Calculated properties

DFT-r2SCAN predicts that sphene (TiCaSiO5) (space group C2/c, No. 15) has an isotropic shear modulus of 76.0 GPa, an isotropic Young's modulus of 192 GPa, an isotropic Poisson's ratio of 0.265, an elastic constant C13 of 65.2 GPa, an elastic constant C44 of 54.3 GPa and an elastic constant C66 of 73.0 GPa.
Measurements on Ho (P63/mmc) find a shear modulus of 26.4 GPa (single crystal, Hill average of measured single-crystal constants), a Young's modulus of 66.9 GPa (polycrystal, 298 K), a Poisson's ratio of 0.255 (derived from other measured elastic data), a C11 of 76.5 GPa (single crystal), a C12 of 26.1 GPa (hcp, 300 K) and a C13 of 21 GPa (295 K, measured values compiled by Hearmon). optB86b-vdW predicts that hcp Ho (space group P63/mmc, No. 194) has an isotropic shear modulus of 27.4 GPa, an isotropic Young's modulus of 68.1 GPa, an isotropic Poisson's ratio of 0.243, an elastic constant C11 of 76.4 GPa, an elastic constant C12 of 22.0 GPa and an elastic constant C13 of 27.9 GPa.
Experimentally, AlLiSi2O6 (C2/c) has a shear modulus of 72 GPa (spodumene, single crystal, 298 K, isotropic average) and a Poisson's ratio of 0.26 (spodumene, isotropic Voigt-Reuss-Hill average from single-crystal elastic constants). Experimentally, AlLiSi2O6 (keatite type, P41212) has a Young's modulus of 118 GPa (ceramic). rev-vdW-DF2 gives spodumene (AlLiSi2O6) an isotropic shear modulus of 79.0 GPa, an isotropic Young's modulus of 199 GPa, an isotropic Poisson's ratio of 0.260, an elastic constant C11 of 214 GPa, an elastic constant C12 of 91.3 GPa and an elastic constant C13 of 102 GPa.
revPBE+D3 gives ulexite (NaCaB5O6(OH)6·5H2O) an isotropic shear modulus of 18.4 GPa, an isotropic Young's modulus of 47.3 GPa, an isotropic Poisson's ratio of 0.284, an elastic constant C11 of 77.3 GPa, an elastic constant C12 of 16.6 GPa and an elastic constant C13 of 18.1 GPa.
As measured, TiSe2 (P-3m1) has a C11 of 120 GPa (trigonal, single crystal, inelastic neutron scattering) and a C12 of 42 GPa. SCAN gives 1T-TiSe2 an isotropic shear modulus of 20.0 GPa, an isotropic Young's modulus of 48.9 GPa, an isotropic Poisson's ratio of 0.222, an elastic constant C11 of 112 GPa, an elastic constant C12 of 24.1 GPa and an elastic constant C13 of 8.1 GPa.
As measured, LaAg (Pm-3m) has a C11 of 60.3 GPa (270 K, elastic constant measurement) and a C12 of 43.2 GPa (270 K, elastic constant measurement). r2SCANh predicts that CsCl-type LaAg (space group Pm-3m) has an isotropic shear modulus of 21.5 GPa, an isotropic Young's modulus of 57.1 GPa, an isotropic Poisson's ratio of 0.329, an elastic constant C11 of 81.2 GPa, an elastic constant C12 of 43.0 GPa and an elastic constant C13 of 43.0 GPa.
revPBE+D3 predicts that orthorhombic Zn2Ca (space group Imma, No. 74) has an isotropic shear modulus of 28.2 GPa, an isotropic Young's modulus of 71.7 GPa, an isotropic Poisson's ratio of 0.270, an elastic constant C11 of 121 GPa, an elastic constant C12 of 13.7 GPa and an elastic constant C13 of 34.4 GPa.
Experiment gives Cu3SbSe4 (I-42m) a shear modulus of 19 GPa (298 K), a Young's modulus of 53 GPa (298 K) and a Poisson's ratio of 0.3 (polycrystal, 96.6% dense, 295 K, from measured sound velocities). optB86b-vdW predicts that famatinite-type Cu3SbSe4 has an isotropic shear modulus of 19.1 GPa, an isotropic Young's modulus of 51.9 GPa, an isotropic Poisson's ratio of 0.363, an elastic constant C11 of 79.9 GPa, an elastic constant C12 of 55.3 GPa and an elastic constant C13 of 54.8 GPa.
DFT-PBEsol predicts that CeS (space group Fm-3m) has an isotropic shear modulus of 55.6 GPa, an isotropic Young's modulus of 141 GPa, an isotropic Poisson's ratio of 0.263, an elastic constant C11 of 269 GPa, an elastic constant C12 of 13.9 GPa and an elastic constant C13 of 13.9 GPa.
revPBE+D3 predicts that monoclinic Mg7Si4O16H2 (space group C2, No. 5) has an isotropic shear modulus of 90.9 GPa, an isotropic Young's modulus of 224 GPa and an isotropic Poisson's ratio of 0.232.
In experiments on WB (β, orthorhombic Bf CrB-type, Cmcm), the Young's modulus is 608 GPa. DFT-HSE06 predicts that MoB-type WB has an isotropic shear modulus of 231 GPa, an isotropic Young's modulus of 574 GPa, an isotropic Poisson's ratio of 0.243, an elastic constant C11 of 624 GPa, an elastic constant C12 of 243 GPa and an elastic constant C13 of 245 GPa.
Experimentally, Al3Sc (Pm-3m) has a shear modulus of 68.4 GPa (polycrystal, ultrasonic pulse echo), a Young's modulus of 166 GPa (295 K) and a Poisson's ratio of 0.22 (L1_2, 298 K). revPBE+D3 predicts that L12 Al3Sc (space group Pm-3m, No. 221) has an isotropic shear modulus of 86.0 GPa, an isotropic Young's modulus of 200 GPa, an isotropic Poisson's ratio of 0.160, an elastic constant C11 of 206 GPa, an elastic constant C12 of 43.9 GPa and an elastic constant C13 of 43.9 GPa.
Measurements on BaClF (P4/nmm) find a C11 of 71.9 GPa (sound velocities), a C12 of 28.2 GPa (sound velocities) and a C13 of 31.9 GPa (sound velocities). r2SCAN+D3 gives PbFCl-type BaClF an isotropic shear modulus of 21.6 GPa, an isotropic Young's modulus of 56.5 GPa, an isotropic Poisson's ratio of 0.307, an elastic constant C11 of 79.5 GPa, an elastic constant C12 of 27.6 GPa and an elastic constant C13 of 38.8 GPa.
r2SCAN+D4 gives orthorhombic Fe2Ca2O5 (space group Pnma, No. 62) an isotropic shear modulus of 58.9 GPa, an isotropic Young's modulus of 155 GPa, an isotropic Poisson's ratio of 0.315, an elastic constant C11 of 211 GPa, an elastic constant C12 of 96.6 GPa and an elastic constant C13 of 98.3 GPa.
Measurements on Mg2Ge (Fm-3m) find a shear modulus of 46.9 GPa (single crystal, isotropic average of measured single-crystal elastic constants), a C11 of 118 GPa (single crystal, 298 K, adiabatic) and a C12 of 23 GPa (sound velocities). MS2 gives antifluorite Mg2Ge (space group Fm-3m, No. 225) an isotropic shear modulus of 47.2 GPa, an isotropic Young's modulus of 110 GPa, an isotropic Poisson's ratio of 0.170, an elastic constant C11 of 119 GPa, an elastic constant C12 of 24.1 GPa and an elastic constant C13 of 24.1 GPa.
HSEsol predicts that CsCl-type TmCd (space group Pm-3m) has an isotropic shear modulus of 35.7 GPa, an isotropic Young's modulus of 91.3 GPa, an isotropic Poisson's ratio of 0.279, an elastic constant C11 of 92.3 GPa, an elastic constant C12 of 57.1 GPa and an elastic constant C13 of 57.1 GPa.
Experiment gives SnTe (Fm-3m) a shear modulus of 20.8 GPa (isotropic average of measured elastic constants), a Young's modulus of 51.2 GPa (ultrasonic pulse echo), a Poisson's ratio of 0.267 (isotropic average of measured elastic constants), a C11 of 109.3 GPa (298 K) and a C12 of 2.1 GPa (298 K). SCAN gives NaCl-type SnTe an isotropic shear modulus of 30.6 GPa, an isotropic Young's modulus of 74.2 GPa, an isotropic Poisson's ratio of 0.213, an elastic constant C11 of 126 GPa, an elastic constant C12 of 1.5 GPa and an elastic constant C13 of 1.5 GPa.
revPBE gives tetragonal VCeO4 (space group I41/amd, No. 141) an isotropic shear modulus of 37.6 GPa, an isotropic Young's modulus of 98.1 GPa, an isotropic Poisson's ratio of 0.304, an elastic constant C11 of 148 GPa, an elastic constant C12 of 14.8 GPa and an elastic constant C13 of 54.8 GPa.
Measurements on BaF2 (Fm-3m) find a shear modulus of 25.5 GPa, a Young's modulus of 66.8 GPa (298 K, Hill average of single-crystal elastic constants), a Poisson's ratio of 0.31 (cubic, polycrystal, 293 K), a C11 of 89.5 GPa (cubic, single crystal, 298 K, adiabatic) and a C12 of 40 GPa (300 K). HSE06+D3 predicts that cubic BaF2 (space group Fm-3m) has an isotropic shear modulus of 26.1 GPa, an isotropic Young's modulus of 68.7 GPa, an isotropic Poisson's ratio of 0.315, an elastic constant C11 of 96.4 GPa, an elastic constant C12 of 44.8 GPa and an elastic constant C13 of 44.8 GPa.
In the lab, BiPdEr (F-43m) shows a Young's modulus of 110 GPa (half-Heusler, polycrystal, spark plasma sintered, PEM). r2SCAN+D4 gives half-Heusler BiPdEr an isotropic shear modulus of 43.9 GPa, an isotropic Young's modulus of 114 GPa, an isotropic Poisson's ratio of 0.295, an elastic constant C11 of 146 GPa, an elastic constant C12 of 65.8 GPa and an elastic constant C13 of 65.8 GPa.
In experiments on ZrB2 (P6/mmm), the shear modulus is 221 GPa, the Young's modulus is 503 GPa (hexagonal), the Poisson's ratio is 0.11 (polycrystal), the C11 is 567.8 GPa (single crystal, 300 K), the C12 is 56.9 GPa (single crystal, 300 K) and the C13 is 120.5 GPa (single crystal, 300 K). RPBE predicts that AlB2-type ZrB2 (space group P6/mmm) has an isotropic shear modulus of 223 GPa, an isotropic Young's modulus of 506 GPa, an isotropic Poisson's ratio of 0.133, an elastic constant C11 of 545 GPa, an elastic constant C12 of 54.7 GPa and an elastic constant C13 of 115 GPa.
In experiments on AlFe3 (Fm-3m), the Young's modulus is 140 GPa (DO3, listed for Cr-containing AlFe3 (about 5% Cr, minor Mo, Nb, Zr, B)), the C11 is 171 GPa (298 K) and the C12 is 131 GPa (298 K). DFT (LDA) predicts that D03-ordered AlFe3 has an isotropic shear modulus of 118 GPa, an isotropic Young's modulus of 303 GPa, an isotropic Poisson's ratio of 0.285, an elastic constant C11 of 323 GPa, an elastic constant C12 of 191 GPa and an elastic constant C13 of 191 GPa.
PBE+D3 gives skutterudite CoAs3 an isotropic shear modulus of 90.2 GPa, an isotropic Young's modulus of 218 GPa, an isotropic Poisson's ratio of 0.210, an elastic constant C11 of 265 GPa, an elastic constant C12 of 55.5 GPa and an elastic constant C13 of 55.5 GPa.
In the lab, Hf (P63/mmc) shows a shear modulus of 56 GPa (293 K), a Young's modulus of 141 GPa (293 K), a Poisson's ratio of 0.26 (293 K), a C11 of 181.1 GPa (single crystal, 298 K), a C12 of 74.5 GPa (single crystal) and a C13 of 66.1 GPa (single crystal, 300 K). LAK gives alpha-Hf an isotropic shear modulus of 67.6 GPa, an isotropic Young's modulus of 169 GPa, an isotropic Poisson's ratio of 0.249, an elastic constant C11 of 197 GPa, an elastic constant C12 of 78.6 GPa and an elastic constant C13 of 58.1 GPa.